{"formula": "rhombohedral LuLiSSe", "sg": "R-3m, rhombohedral", "xc": "PBEsol", "static k value": 15}
{"formula": "cubic Cs2SrOsO6", "sg": "Fm-3m, cubic", "xc": "PBEsol", "remark": "doubtful", "static k value": 15}
{"formula": "wurtzite BeO", "sg": "P63mc, hexagonal", "case": "(10-10) in-plane biaxial strain of -2%", "xc": "r²SCAN", "static k value": 7, "measured": "unstrained BeO (P63mc): static permittivity = 7.35 (293 K, dielectric measurement at 2 MHz)"}
{"formula": "monoclinic SrLi2GeS2Se2", "sg": "C2, monoclinic", "case": "(001) in-plane biaxial strain of -1%", "xc": "PBEsol", "static k value": 10}
{"formula": "tetragonal BiInO2S", "sg": "P4mm, tetragonal", "xc": "r2SCAN+D3(BJ)", "static k value": 47}
{"formula": "rhombohedral Cu3TaSe3Te", "sg": "R3m, rhombohedral", "xc": "r²SCAN", "static k value": 7}
{"formula": "rhombohedral Ga7P4As3", "sg": "R3m, rhombohedral", "xc": "r²SCAN", "static k value": 12}
{"formula": "tetragonal In2Te5", "sg": "I4/m, tetragonal", "xc": "LDA", "remark": "doubtful", "static k value": 26}
{"formula": "tetragonal AcAgOSe", "sg": "P4/nmm, tetragonal", "case": "(110) in-plane biaxial strain of +1.5%", "xc": "r2SCAN+D3(BJ)", "static k value": 19}
{"formula": "tetragonal YLuNbAsO8", "sg": "I-4m2, tetragonal", "xc": "PBEsol", "static k value": 12}
{"formula": "trigonal KIrSe2", "sg": "P-3m1, trigonal", "xc": "PBEsol", "remark": "doubtful", "static k value": 12}
{"formula": "monoclinic Na3In3Se2S4", "sg": "C2/m, monoclinic", "xc": "PBEsol", "static k value": 15}
{"formula": "Cu2ScAlSe4", "sg": "I-42m", "case": "+1% biaxial strain in the (001) plane", "xc": "PBEsol", "remark": "doubtful", "static k value": 11}
{"formula": "TiO2-II", "case": "uniaxially strained by +2.4% along [010], zero transverse strain", "xc": "PBEsol", "static k value": 76, "measured": "unstrained TiO2 (phase not stated): static permittivity = 100 (typical value)"}
{"formula": "monoclinic KRbTl2O2", "sg": "Cm, monoclinic", "xc": "PBEsol", "static k value": 10}
{"formula": "SrZrO3", "sg": "C2/m", "xc": "PBEsol", "static k value": 14, "measured": "SrZrO3 (Pnma): static permittivity = 38 (ceramic, 293 K)"}
{"formula": "BeNaAgSiSe4", "sg": "I-4", "case": "-0.8% uniaxial strain along [110]", "xc": "PBEsol", "static k value": 10}
{"formula": "rhombohedral Al8PAs7", "sg": "R3m, rhombohedral", "xc": "PBEsol", "static k value": 11}
{"formula": "orthorhombic Li3PSe4", "sg": "Pmn21, orthorhombic", "case": "at a pressure of 3 GPa", "xc": "PBEsol", "static k value": 7}
{"formula": "LaYO3", "sg": "P2/m", "xc": "r²SCAN", "static k value": 38, "measured": "LaYO3 (Pnma): static permittivity = 29 (film, La2O3 and Y2O3 combined 1:1)"}
{"formula": "cubic BaCaAuAs", "sg": "F-43m, cubic", "xc": "PBEsol", "remark": "doubtful", "static k value": 47}
{"formula": "orthorhombic MgCd3SeTe3", "sg": "Pmm2, orthorhombic", "case": "uniaxially strained by -2% along [010]", "xc": "r²SCAN", "remark": "doubtful", "static k value": 10}
{"formula": "trigonal LaTiBiO6", "sg": "P312, trigonal", "xc": "PBEsol", "static k value": 28}
{"formula": "tetragonal Ba3SiSe5", "sg": "I4/mcm, tetragonal", "xc": "r²SCAN", "static k value": 17}
{"formula": "monoclinic Mg2Pb2Se3Te", "sg": "Cm, monoclinic", "xc": "PBEsol", "static k value": 49}
{"formula": "cubic Ba2AlNbO6", "sg": "Fm-3m, cubic", "case": "at a pressure of 6 GPa", "xc": "PBEsol", "static k value": 22}
{"formula": "orthorhombic SrSnS3", "sg": "Pnma, orthorhombic", "xc": "r²SCAN", "remark": "doubtful", "static k value": 28}
{"formula": "CdIn2Se4", "sg": "P-42m", "xc": "r²SCAN", "static k value": 10}
{"formula": "orthorhombic NaLiBeS2", "sg": "Ima2, orthorhombic", "xc": "r²SCAN", "static k value": 15}
{"formula": "triclinic Li2CaMgBr4Cl2", "sg": "P1, triclinic", "case": "uniaxially strained by -1% along [010]", "xc": "PBEsol", "static k value": 9}
{"formula": "monoclinic Mg2CdZnSeS3", "sg": "Cm, monoclinic", "xc": "PBEsol", "static k value": 8}
{"formula": "layered hexagonal ScN", "xc": "PBEsol", "remark": "doubtful", "static k value": 33, "measured": "ScN (Fm-3m): static permittivity = 29.5 (film, spectroscopic ellipsometry)"}